DFT-r2SCAN predicts that orthorhombic CaGaAl in Pnma has a cell volume per atom of 21.5 Å^3/atom. r2SCAN+rVV10 predicts that monoclinic KPbTaSe4 in P21/m has a cell volume per atom of 30.8 Å^3/atom. DFT-r2SCAN predicts that rhombohedral Y3RhPt8 in R3m has a cell volume per atom of 18.1 Å^3/atom. DFT-r2SCAN predicts that orthorhombic YMgGa3 in Cmcm has a cell volume per atom of 20.5 Å^3/atom. DFT-r2SCAN predicts that Ni2PtZn in P4/mmm has a cell volume per atom of 12.4 Å^3/atom. DFT-r2SCAN predicts that monoclinic Pb2Cd3(SeO3)4I2 in P2/c has a cell volume per atom of 19.5 Å^3/atom. DFT-r2SCAN predicts that hexagonal CrPd5 in P-62m has a cell volume per atom of 14.9 Å^3/atom. DFT-r2SCAN predicts that monoclinic Rb5Pu2F12 in C2/m has a cell volume per atom of 19.9 Å^3/atom. DFT-r2SCAN gives orthorhombic YMnAl in Imma a cell volume per atom of 20.1 Å^3/atom. DFT-r2SCAN predicts that tetragonal Ba2MgGa4Sn3 in P-4m2 has a cell volume per atom of 26.8 Å^3/atom. DFT-r2SCAN gives trigonal RbLu(SeO4)2 in P-3 a cell volume per atom of 17.4 Å^3/atom. DFT-r2SCAN predicts that Pb2Y2O7 in Fd-3m has a cell volume per atom of 13.8 Å^3/atom. DFT-r2SCAN predicts that cubic Ba2AmIrO6 in Fm-3m has a cell volume per atom of 14.9 Å^3/atom. DFT-r2SCAN predicts that cubic MnNiZnGa in F-43m has a cell volume per atom of 12.9 Å^3/atom. DFT-r2SCAN predicts that La2RuSn4 in Amm2 has a cell volume per atom of 27.1 Å^3/atom. r2SCAN+rVV10 gives orthorhombic LiBaSbS3 in Pbam a cell volume per atom of 26.0 Å^3/atom. In experiments on it, the volume is 25.98 Å³/atom (293 K, diffraction). DFT-r2SCAN gives orthorhombic Ca2Cu in Pnma a cell volume per atom of 28.2 Å^3/atom. DFT-r2SCAN gives tetragonal Y5Pd2Au in I4/mcm a cell volume per atom of 24.9 Å^3/atom. r2SCAN+rVV10 predicts that Yb(OH)2Cl in Pnma has a cell volume per atom of 11.3 Å^3/atom. Measurements on Yb(OH)2Cl (Pnma) find a volume of 11.65 Å³/atom (140 K, diffraction). r2SCAN+rVV10 predicts that monoclinic AlSbI6 in C2/m has a cell volume per atom of 42.2 Å^3/atom. Measurements on AlSbI6 (C2/m) find a volume of 43.04 Å³/atom (diffraction). r2SCAN+rVV10 gives monoclinic CaCuCl3 in C2/c a cell volume per atom of 23.8 Å^3/atom. DFT-r2SCAN gives tetragonal Ti2Ir2Cu2GaAl in P-4m2 a cell volume per atom of 13.9 Å^3/atom. DFT-r2SCAN gives monoclinic La3Pd2Ge4 in C2/m a cell volume per atom of 23.3 Å^3/atom. r2SCAN+U predicts that trigonal K3LiPu2O9 in P-3m1 has a cell volume per atom of 14.5 Å^3/atom. DFT-r2SCAN predicts that Cu6ZnGa3 in P21/m has a cell volume per atom of 12.6 Å^3/atom. DFT-r2SCAN predicts that monoclinic Cu2Ag2Au5 in C2/m has a cell volume per atom of 16.2 Å^3/atom. DFT-r2SCAN gives hexagonal YAg2Zn3 in P6/mmm a cell volume per atom of 17.9 Å^3/atom. DFT-r2SCAN gives YIr2P2 in P4/nmm a cell volume per atom of 16.1 Å^3/atom. DFT-r2SCAN gives CsMgCl3·6H2O in C2/c a cell volume per atom of 13.4 Å^3/atom. In experiments on CsMgH12Cl3O6 (P1), the volume is 13.37 Å³/atom (diffraction). DFT-r2SCAN gives monoclinic W2NiPt8 in C2/m a cell volume per atom of 15.0 Å^3/atom. r2SCAN+U gives Mn3FeO8 in P63mc a cell volume per atom of 10.3 Å^3/atom. r2SCAN+rVV10 gives rhombohedral CaZnAsI in R-3m a cell volume per atom of 27.1 Å^3/atom.